With AM05, we obtain for the (100) surface of stishovite (SiO2) (space group P42/mnm) (6.3 Å film) a CBM depth below vacuum of 4.17 eV. Experimentally, SiO2 (amorphous) has an electron affinity of 0.9 eV (298 K).

With DFT-PBE, we obtain for the rhombohedral CsLuS₂(112̄0) surface (space group R3̄m) (film 4.0 angstroms in thickness) a CBM depth below vacuum of 2.10 eV.

Calculations on a two-dimensional structure of hexagonal CSi (space group P6̄m2) (2-layer) with PBE0@PBE (remark: doubtful) yield a CBM depth below vacuum of 2.59 eV. In the lab, CSi (4H, P63mc) shows an electron affinity of 3.7 eV.

Calculations on a two-dimensional structure of β-GaSe (space group P6₃/mmc) (3-layer) with DFT (LDA) yield a CBM depth below vacuum of 4.45 eV. Experiment gives GaSe (phase not stated) an electron affinity of 3.35 eV.

With DFT-PBEsol, we obtain for the monoclinic Ca₃MnO₄(010) surface (space group C2/m) (film 6.6 angstroms in thickness) a CBM depth below vacuum of 1.77 eV.

With DFT-PBE, we obtain for the corundum-type In₂O₃(101̄1) surface (film 6.9 angstroms in thickness) a CBM depth below vacuum of 6.21 eV. In experiments on In2O3 (Ia-3), the electron affinity is 4.5 eV.

Calculations on a sheet of Ga8Se5TeS2 with DFT (r2SCAN) (remark: doubtful) yield a CBM depth below vacuum of 3.55 eV.

With PBE0@PBE, we obtain for a two-dimensional structure of rhombohedral ordered In₀.₅Ga₀.₅Se (space group R3m) (1 monolayer) (remark: doubtful) a CBM depth below vacuum of 3.59 eV.

With PBE0@PBE, we obtain for a two-dimensional structure of ordered MoSe₁.₅Te₀.₅ (remark: doubtful) a CBM depth below vacuum of 2.85 eV.

With HSE06@PBE, we obtain for a two-dimensional structure of BiS₂Sb₃Te₄ a CBM depth below vacuum of 4.03 eV.

Calculations on a sheet of AlCl3 (space group C2/m) (2 layers) with vdW-DF-cx yield a CBM depth below vacuum of 2.57 eV.

Calculations on a two-dimensional structure of hexagonal S₂W (space group P6₃/mmc) (2-layer) with DFT-PBE yield a CBM depth below vacuum of 3.92 eV. When S2W (R3m) is measured, the electron affinity is 3.62 eV (film, 1 layer, inverse photoemission with UPS).

With HSE06@PBE, we obtain for the trigonal Mg₂STe₂Zn(112̄0) surface (space group P3m1) (film 6.5 angstroms in thickness) a CBM depth below vacuum of 3.35 eV.

Calculations on the monoclinic Ga₂Ge₂O₇(001) surface (space group C2/c) (film 9.3 angstroms in thickness) with SCAN yield a CBM depth below vacuum of 4.54 eV.

Calculations on the (010) surface of Ba2LaNbO6 (space group C2/m) (9.2 Å film) with DFT-PBE yield a CBM depth below vacuum of 2.94 eV.

With DFT-PBEsol, we obtain for the orthorhombic AlAs₃GaIn(010) surface (space group Imm2) (film 6.2 angstroms in thickness) a CBM depth below vacuum of 4.78 eV.